Lu(BF4)F2 (space group P-42m) by DFT (r2SCAN) -> cell volume per atom 13.8 Å3/atom
tetragonal AlAg₂BS₄ (space group I4̄) by DFT (PBEsol) -> cell volume per atom 18.1 Å3/atom
BaZnSbF (space group P4/nmm) by r2SCAN+rVV10 -> cell volume per atom 23.7 Å3/atom; vs observed: volume = 24.08 Å³/atom (293 K, diffraction)
tetragonal Pb₃PdBa (space group I4mm) by DFT (r2SCAN) -> cell volume per atom 30.0 Å3/atom
tetragonal Au₂Mg₂Ba (space group I4/mmm) by DFT (r2SCAN) -> cell volume per atom 25.3 Å3/atom
zinc-blende CaO by DFT (r2SCAN) -> cell volume per atom 17.7 Å3/atom; vs observed: CaO (Fm-3m): volume = 13.92 Å³/atom (300 K, diffraction)
KPbLaCl6 (space group P-6) by r2SCAN+rVV10 -> cell volume per atom 25.4 Å3/atom
rhombohedral BiCaTe₂ (space group R3̄m) by DFT (r2SCAN) -> cell volume per atom 33.8 Å3/atom
tetragonal BiPbIn₂Ba (space group I4̄m2) by DFT (r2SCAN) -> cell volume per atom 33.8 Å3/atom
orthorhombic Ga₂CdPt₂Pd (space group Cmmm) by DFT (r2SCAN) -> cell volume per atom 18.1 Å3/atom
monoclinic Ti₃Zn₂O₈ (space group C2/m) by DFT (r2SCAN) -> cell volume per atom 11.1 Å3/atom
alpha-TeO2 (space group P41212) by DFT (r2SCAN) -> cell volume per atom 15.1 Å3/atom; vs observed: volume = 14.66 Å³/atom (diffraction)
K3Be2ZnSb3 (space group P-6m2) by DFT (r2SCAN) -> cell volume per atom 29.1 Å3/atom
monoclinic TiLuO₃I (space group C2/m) by optB86b-vdW -> cell volume per atom 18.6 Å3/atom
hexagonal LiGe (space group P6̄m2) by DFT (r2SCAN) -> cell volume per atom 16.2 Å3/atom; vs observed: LiGe (I41/a): volume = 17.23 Å³/atom (293 K, diffraction)
trigonal Ge₂Sb₂Se₅ (space group P3̄m1) by optB86b-vdW -> cell volume per atom 25.0 Å3/atom
tetragonal Tl₉Tb (space group P4/mmm) by DFT (r2SCAN) -> cell volume per atom 29.2 Å3/atom
tetragonal AgP₃ (space group I4̄2d) by DFT (r2SCAN) -> cell volume per atom 19.5 Å3/atom
orthorhombic PtCaGe (space group Pnma) by DFT (PBEsol) -> cell volume per atom 19.2 Å3/atom; vs observed: volume = 19.59 Å³/atom (diffraction)
triclinic NbPO₅ (space group P1) by DFT (r2SCAN) -> cell volume per atom 14.2 Å3/atom; vs observed: NbPO5 (P4/n): volume = 11.97 Å³/atom (298 K, diffraction)
LiGeSiAs3 (space group Cc) by r2SCAN+rVV10 -> cell volume per atom 21.9 Å3/atom
PtBeSi3 (space group Cm) by DFT (r2SCAN) -> cell volume per atom 15.6 Å3/atom
LuYRh2 (space group P4/mmm) by DFT (r2SCAN) -> cell volume per atom 19.2 Å3/atom
LuTiO3 (space group Pnma) by r2SCAN+U -> cell volume per atom 11.3 Å3/atom
Na2LiSn3 (space group I41/amd) by DFT (r2SCAN) -> cell volume per atom 24.7 Å3/atom
CuBe3 (space group P63/mmc) by DFT (PBE) -> cell volume per atom 8.9 Å3/atom
rhombohedral ZnHfPN (space group R3̄m) by DFT (PBEsol) -> cell volume per atom 14.6 Å3/atom
monoclinic AlLuF₆ (space group P2₁/c) by DFT (r2SCAN) -> cell volume per atom 14.4 Å3/atom
GaSe (space group P2/m) by r2SCAN+rVV10 -> cell volume per atom 25.6 Å3/atom; vs observed: GaSe (P63/mmc): volume = 24.24 Å³/atom (diffraction)
trigonal KAsP₂O₈ (space group P3̄) by DFT (r2SCAN) -> cell volume per atom 13.0 Å3/atom
monoclinic AlSi₃As (space group Cc) by DFT (PBE) -> cell volume per atom 22.1 Å3/atom
monoclinic SnSO₄ (space group C2/c) by r2SCAN+rVV10 -> cell volume per atom 13.2 Å3/atom; vs observed: SnSO4 (Pnma): volume = 13.87 Å³/atom (diffraction)